When the trigonal Ag₂In₃ (101̄0) surface (space group No. 164) (film thickness 8.3 Å) is calculated with PW91, the work function is 3.83 eV.

We ran PET-MAD-S 1.6 (machine-learned potential) on a sheet of In3AlGa2Se6 and found that its formation energy is -0.67 eV/atom.

When trigonal GaAlNAs (space group No. 156) is calculated with DFT (LDA), the density of states within about 0.2 eV of the Fermi level is 0.105 states/eV per atom.

When a neutral In vacancy (site 2 of 5) in In5AlN6 (space group P3m1) (36-atom cell) is calculated with DFT-r2SCAN, the mean outward shift of the defect site's first shell of neighbours is 0.200 Å and the largest shift of a host atom is 0.224 Å.

When a neutral copper interstitial in trigonal Ga₂AlP₃ (space group No. 156) (24-atom supercell) is calculated with HSEsol (remark: doubtful), the net spin moment of the cell is 0.500 μB and the largest spin moment on one atom is 0.017 μB.

When orthorhombic SiSeS (space group No. 46) is calculated with PET-MAD-S 1.6+D3(BJ) (machine-learned potential), the volume is 26.4 Å³/atom.

When Rb2PbO3 (space group Cmc21) is calculated with DFT-PBE, the lattice constant a is 11.16 Å, the lattice constant b is 7.481 Å and the lattice constant c is 6.137 Å. When it is measured, a = 10.84, b = 7.49, c = 6.01 Å (on the paper's own axes).

We ran LDA+U on Sn3V2O8 (space group C2) and found that its electron effective mass is 1.64 m_e.